LiClO4·3H2O (P63mc): theory against experiment

Formation energy: calculated: the RPA on formation and cohesion (on r2SCAN's orbitals) -0.858 eV/atom; r2SCAN+rVV10 -0.945 eV/atom; r2SCAN+D4 -0.932 eV/atom | measured: -1298 kJ/mol for LiClO4(H2O)3, or -0.8969 eV/atom (formation enthalpy, hexagonal)
Density: calculated: r2SCAN+D4 2.01 g/cm³; r2SCAN+rVV10 2.05 g/cm³ | measured: 1.89 g/cm³
Volume: calculated: r2SCAN+rVV10 8.68 Å³/atom; r2SCAN+D4 8.82 Å³/atom | measured: 9.38 Å³/atom (diffraction)